Calculated properties

V-Mo compound VMo2 in P-3m1, (10-11) surface by r2SCAN → work function 3.49 eV
iridium antimonide IrSb in P6_3/mmc, (10-10) surface by PBEsol → work function 4.78 eV
Cu-Be compound Cu7Be6 in I4/mmm, (112) surface by r2SCAN → work function 4.95 eV
titanium beryllium carbide Ti4Be2C5 in P-3m1, (01-14) surface by r2SCAN → work function 4.50 eV
Tl2PtSe2 in Pbam, (110) surface by r2SCAN+rVV10 → work function 3.47 eV
V-W compound VW in Pm-3m, (310) surface by r2SCAN → work function 3.94 eV
CuAl2-type Ta2Ni(332) surface, no spin by r2SCAN → work function 4.32 eV
YGe2Si(021) surface in Cmcm by r2SCAN+rVV10 → work function 4.61 eV
C40 TaSi2(11-21) surface in P6_422 by r2SCAN → work function 4.40 eV; vs experiment: TaSi2 (P6422): work function = 4.75 eV
sodium platinum antimonide Na2Pt3Sb in P6_3/mmc, (10-12) surface by r2SCAN → work function 3.50 eV
zirconium nitride Zr2N in P4_2/mnm, (201) surface by r2SCAN → work function 2.97 eV
Mo3Sb4AsTe2(112) surface in I4/mmm by r2SCAN+rVV10 → work function 4.61 eV
Ca2Pd2Zn in Immm, (001) surface by r2SCAN → work function 2.36 eV
MgHg2 in P6222, (11-21) surface by r2SCAN → work function 4.10 eV
hafnium iridium arsenide HfIrAs in Pnma, (112) surface by r2SCAN+rVV10 → work function 4.35 eV
yttrium indium boride Y2InB2 in P-6m2, (11-20) surface by r2SCAN → work function 2.78 eV
Nb-W compound Nb3W in Pmma, (011) surface by r2SCAN → work function 3.62 eV
orthorhombic CaFeO3(121) surface by r2SCAN → work function 5.82 eV
Ca2Pd2Sn in C2/c, (11-3) surface by r2SCAN → work function 3.45 eV
Pt4PbGe6P6(31-42) surface in R-3 by PBEsol → work function 4.51 eV
Mn-Co-Ni compound Mn3Co2Ni in P-3m1, (10-13) surface by r2SCAN → work function 4.20 eV
strontium nickel germanide SrNi2Ge in R-3m, (0001) surface, no spin by r2SCAN → work function 2.42 eV
TaW2GeSi5 in P4/nmm, (001) surface by r2SCAN → work function 4.55 eV
NiAs-type PtBi(11-20) surface by r2SCAN → work function 4.36 eV